Computed values

At the rev-vdW-DF2 level, Al2 O11 Si3 Sn1 (space group P1) shows a volume of 14 Å³/atom.
According to GGA-PBEsol, N1 Sc4 Zr1 (space group C2/c) has a volume of 19 Å³/atom.
At the HSE06 level, As1 Hf4 Rh4 Sb3 (space group P-43m) shows a volume of 20 Å³/atom.
According to MS1, face-centered cubic argon (pressure: 4 GPa) has a mean electron effective mass of 0.49 m_e. Experiment gives Ar (solid, Fm-3m) at ambient pressure an electron mass of 0.45 m_e (from Wannier series of methyl iodide impurity, impurity absorption spectra).
At the r²SCAN level, Cu1 F6 Sn1 (space group P-31c) shows a density of 4.833 g/cm³, a mean distance to the nearest neighbour of 1.983 Å, a lattice constant a of 4.994 Å, a lattice constant c of 9.426 Å and a mean distance from the Sn site to its 6 nearest neighbours of 1.980 Å.
According to r²SCAN, La3AsS3 (space group P21/m) (-1.6% uniaxial strain along [001]) has a calculated band gap of 0.6 eV.
According to GGA-PBEsol, Ga2 Ge1 Sn5 Ti4 (space group Cm) has a formation energy of -0.3 eV/atom.
According to r²SCAN, As1 Ga3 In1 Sb3 (space group R3m) (ε_[11-20] = -1%, uniaxial) has a mean transverse strain of 0.232 %.
At the r²SCAN-L level, Cd1 Ga2 Sc4 Zn1 (space group P4/mmm) (remark: doubtful: it includes the strain energy of another functional's geometry) shows a formation energy of -0.5 eV/atom.
According to PBEsol+DMFT, CrAl12 (space group Im-3) (on the lattice of CrPd12) has a largest lasting moment of a d shell in the paramagnet of 0.240 μB, a largest instantaneous moment of a d shell of 1.921 μB and a mass enhancement of the quasiparticles of 1.081.
At the r²SCAN level, CuGaOS (space group P21/c) shows an onset of strong absorption (10 per μm) of 2.592 eV, a reflectance at 589 nm of 19.24 %, a refractive index at 589 nm of 2.515, an extinction coefficient at 589 nm of 0.317, a refractive index at 193 nm of 2.180 and an extinction coefficient at 193 nm of 1.149.
At the GGA-PBEsol level, As2 Ca1 Ce1 Pd2 (space group Pmma) (ε_[001] = -0.8%, uniaxial) shows a lattice constant a of 7.646 Å, a lattice constant b of 4.323 Å, a lattice constant c of 7.345 Å, a density of 7.426 g/cm³, a mean distance to the nearest neighbour of 2.670 Å and a shortest distance from Pd to its first shell of neighbours of 2.452 Å.
According to GGA-PBEsol, Fe2 Pt7 (space group P-62m) has a net magnetic moment of 0.9 μB/atom.
At the r²SCAN level, Mg1 Na2 Se4 Sn1 (space group I-4) shows an elastic Debye temperature of 155.4 K.
According to HSE06+D3, Cl1 Ge1 H2 I1 (space group Pna21) has a density of 2.993 g/cm³, a mean distance to the nearest neighbour of 1.844 Å, a lattice constant a of 9.166 Å, a lattice constant b of 4.616 Å, a lattice constant c of 24.86 Å and a mean distance from the Ge site to its 2 nearest neighbours of 1.514 Å.
According to HSE06, O1 S2 Sc6 Se6 (space group Imm2) (-3.6% (001) biaxial strain, out-of-plane dimension fixed) has a calculated band gap of 3.2 eV.
At the rev-vdW-DF2 level, Cl6 N1 O2 V1 (space group Cmmm) shows a calculated band gap of 0.5 eV.
At the rVV10 level, C13H10N4S5 (space group C2) shows a mean electron effective mass of 1.41 m_e.
According to HSE06, Pb5 S1 Se5 (space group C2/m) has a calculated band gap of 0.0 eV.
At the GGA-PBEsol level, Cu1 Sb3 Ti2 (space group P-4m2) (+3.6% [100]/[001] shear strain) shows a calculated band gap of 0.0 eV.
At the r²SCAN level, K2NiF4-type barium orthostannate (ε_[110] = +1%, uniaxial) shows a mean electron effective mass of 0.40 m_e.
According to LDA, HfNbMoS6 (space group R3) (remark: not the ground state; doubtful) has a volume of 18 Å³/atom.
According to r²SCAN+rVV10, Ti2Pd2Co2ZnAl (space group P-4m2) has a volume of 13 Å³/atom.
At the GGA-PBEsol level, Cd3 Hg1 S3 Se1 (space group Amm2) shows a calculated band gap of 0.3 eV.
According to SevenNet-0 (machine-learned potential), Co2 La6 Pd1 (space group P-31m) (remark: doubtful: it relaxed to a cell whose proportions differ from the given one's by over 8%) has a formation energy of -0.2 eV/atom.
According to GLLB-SC, Mo1 O8 V2 (space group Cmm2) (ε_[100] = -0.75%, uniaxial) has a mean electron effective mass of 1.17 m_e.
At the r²SCAN level, Cr1 Mo1 N4 W2 (space group P-6) (remark: doubtful) shows a density of 12.26 g/cm³, a mean distance to the nearest neighbour of 2.126 Å, a lattice constant a of 4.872 Å and a lattice constant c of 11.30 Å.
At the MS0 level, Au2CuP (space group P4/mmm) shows a formation energy of 0.3 eV/atom.
At the GGA-PBEsol level, InSb (space group Cmcm) (at 2 GPa) shows a volume of 26 Å³/atom. When InSb (F-43m) at ambient pressure is measured, the volume is 33.98 Å³/atom (diffraction).
According to r²SCAN, Ge3 Pd2 (space group P63/mmc) has a bulk modulus of 117 GPa.
At the GGA-PBEsol level, Na2 Se4 Si1 Zn1 (space group I-42m) shows a lowest optical phonon at the zone centre (negative if imaginary) of 53.75 cm⁻¹, a mean electronic relative permittivity of 5.238, an onset of strong absorption (10 per μm) of 2.906 eV, a reflectance at 589 nm of 21.46 %, a refractive index at 589 nm of 2.710 and an extinction coefficient at 589 nm of 0.198.
According to vdW-DF-cx, MnCo3Pt2Ni2 (space group P-4m2) has a net magnetic moment of 1.3 μB/atom.